At the HSE06@PBE level, the (010) surface of SnSiO4 in Cmmm (film 6.5 angstroms in thickness) shows a VBM depth below vacuum of 8.9 eV.
According to DFT-LDA, the (11-20) surface of InAgSSe in R3m (film 3.8 angstroms in thickness) has a VBM depth below vacuum of 6.2 eV.
At the HSE06@PBE level, the (010) surface of Al4GaSb5 in Imm2 (film 10.9 angstroms in thickness) shows a VBM depth below vacuum of 5.0 eV.
According to r2SCAN meta-GGA, the (110) surface of tetragonal lanthanum orthovanadate in I4_1/amd (film 5.3 angstroms in thickness) has a VBM depth below vacuum of 7.4 eV.
According to WC, the (010) surface of In2GaP3 in Imm2 (12.1 Å film) has a VBM depth below vacuum of 5.1 eV.
At the DFT-LDA level, the (110) surface of Cd2SSe in P4/mmm (film 5.5 angstroms in thickness) shows a VBM depth below vacuum of 5.4 eV.
According to PBE+D3, a nanosheet of CdPbTe2 in R3m (3-layer stack) (remark: doubtful) has a VBM depth below vacuum of 5.4 eV.
According to LDA+U, the (001) surface of titania in Pnma (film 18.0 angstroms in thickness) has a VBM depth below vacuum of 6.6 eV. In the lab, TiO2 (P42/mnm) shows an ionisation energy of 7.36 eV (single crystal, (001) face, photoelectron spectroscopy).
At the HSEsol level, the (11-20) surface of GaInAsSb in R3m (film 8.8 angstroms in thickness) shows a VBM depth below vacuum of 5.2 eV.
According to HSE06@PBE, a (100)-oriented film of In3PAsSb (approximately 9 Å in thickness, {100}-oriented with respect to the parent tetragonal axes) has a VBM depth below vacuum of 5.0 eV.
At the DFT-LDA level, a nanosheet of gallium monosulfide in R3m (3-layer stack) shows a VBM depth below vacuum of 5.9 eV. As measured, GaS (P63/mmc) has an ionisation energy of 6.5 eV.
At the DFT (PBE) level, the (010) surface of TlYBr4 in Cmmm (film 20.9 angstroms in thickness) shows a VBM depth below vacuum of 6.3 eV.
According to PBE+D4, the (11-20) surface of In2PAs in R3m (film 6.4 angstroms in thickness) has a VBM depth below vacuum of 5.0 eV.
At the DFT (PBE) level, the (11-20) surface of Sc2CS in P3m1 (5.6 Å film) shows a VBM depth below vacuum of 3.5 eV.
According to B3LYP, the (010) surface of wolframite-type scandium orthotantalate (film 17.0 angstroms in thickness) has a VBM depth below vacuum of 8.2 eV.
At the r2SCAN+rVV10 level, a sheet of CdHgBr4 in C2/m (1 layer) shows a VBM depth below vacuum of 7.4 eV.